Simulation summary

PBE+D3 gives CsHoZnTe3 (space group Cmcm) an energy of formation of -1.07 eV per atom. PBE predicts that DyAs (space group Fm-3m) has a volume of 24.6 Å³ per atom. When it is measured, the volume is 24.14 Å³/atom (diffraction). RPA gives ErSi2 (space group P6/mmm) (on the r2SCAN structure) an energy of formation of -0.45 eV per atom. evGW0 predicts that Sn2P2Se6 (space group P2_1/c) (r2SCAN+rVV10 optimized structure) has a calculated least direct gap of 2.19 eV. Experimentally, it has a band gap of 1.73 eV (single crystal). B3LYP predicts that chalcopyrite ZnSnP2 (space group I-42d) has a lattice constant a of 5.752 Å and a lattice constant c of 11.500 Å. Experiment gives it a = 5.65, c = 11.3 Å (chalcopyrite, 298 K). r2SCAN+rVV10 predicts that SrIn2As2 (space group P6_3/mmc) has a bulk modulus of 52 GPa. HSE06 predicts that CsGeB3O7 (space group Pna2_1) has a calculated least direct gap of 6.64 eV. In the lab, it shows a band gap of 5.76 eV. r2SCAN gives 8H hexagonal perovskite LiBa4Ta3O12 (r2SCAN+rVV10 optimized structure) an electronic permittivity of 4.35. BLYP predicts that orthoferrite SmFeO3 (space group Pnma) (remark: in its own antiferromagnetic order; 4f moments left out) has a net moment of 0.00 μB per atom. Experiment gives SmFeO3 (Pnma) a saturation moment per atom of 0.0082 μB (orthoferrite, in a saturating field, weak ferromagnetic moment of canted antiferromagnet). r2SCAN with independent particles and HSE06's gap, at 589 nm predicts that GdScO3 (space group Pnma) (single point on the r2SCAN geometry) has a refractive index of 2.05 and a birefringence of 0.0489. Experiment gives GdScO3 (Pnma) a refractive index of 2.17 (film, ellipsometry at 400 nm). r2SCAN0 predicts that NaH3Se2O6 (space group P2_1/c) (single point on the r2SCAN geometry) has a calculated band gap of 6.82 eV. In the lab, NaH3Se2O6 (P21/c) shows an optical gap of 4.95 eV (α, single crystal, 293 K, optical absorption edge). vdW-DF3-opt2 predicts that C15 YIr2 (space group Fd-3m) has an energy of formation of -0.82 eV per atom. Experiment gives it a formation enthalpy of -178 kJ/mol (give or take 0.029, by direct-synthesis calorimetry). diffusion Monte Carlo predicts that TiCl4 (space group P2_1/c) (r2SCAN+rVV10 optimized structure) has a cohesive energy of 3.59 eV per atom. SCAN gives sphalerite-type CuF a calculated band gap of 0.00 eV. revTPSS gives ZrSiS (space group P4/nmm) a longitudinal speed of sound of 7.32 km/s, a transverse speed of sound of 4.42 km/s and a Debye temperature of 565 K. BEEF-vdW predicts that CaF2 (space group Fm-3m) has a lattice constant a of 5.562 Å. In experiments on CaF2 (Fm-3m), a = 5.463 Å (fluorite). B3LYP predicts that hexagonal perovskite Ba3MgSb2O9 has a calculated band gap of 4.87 eV. PET-OMATPES (a learned potential that was trained on r2SCAN), at its own relaxed structure and not DFT's gives CsNO3 (space group P31) a volume of 17.5 Å³ per atom. Experimentally, it has a volume of 17.70 Å³/atom (diffraction). optB86b-vdW predicts that Na2Mg(CO3)2 (space group R-3) has a volume of 10.5 Å³ per atom. Experimentally, Na2Mg(CO3)2 (R-3) has a volume of 10.54 Å³/atom (diffraction). MS2 gives antifluorite K2O an energy of formation of -1.03 eV per atom. When it is measured, the formation enthalpy is -363 kJ/mol (cubic). HSE06 gives paraelectric SbSI a lattice constant a of 9.001 Å, a lattice constant b of 4.087 Å and a lattice constant c of 10.752 Å. In the lab, it shows a = 8.49, b = 4.16, c = 10.1 Å (diffraction, on the paper's own axes). PBEsol gives LiBa4Ga5Se12 (space group P-421c) a calculated least direct gap of 1.86 eV. HSE06+D3 predicts that inverse spinel CuFe2O4 (space group Imma) (remark: D3 may have made this false) has a calculated least direct gap of 2.59 eV. r2SCAN predicts that YGa (space group Cmcm) has a lattice constant a of 4.321 Å, a lattice constant b of 10.866 Å and a lattice constant c of 4.071 Å. In experiments on it, a = 4.302, b = 10.86, c = 4.073 Å (diffraction, on the paper's own axes).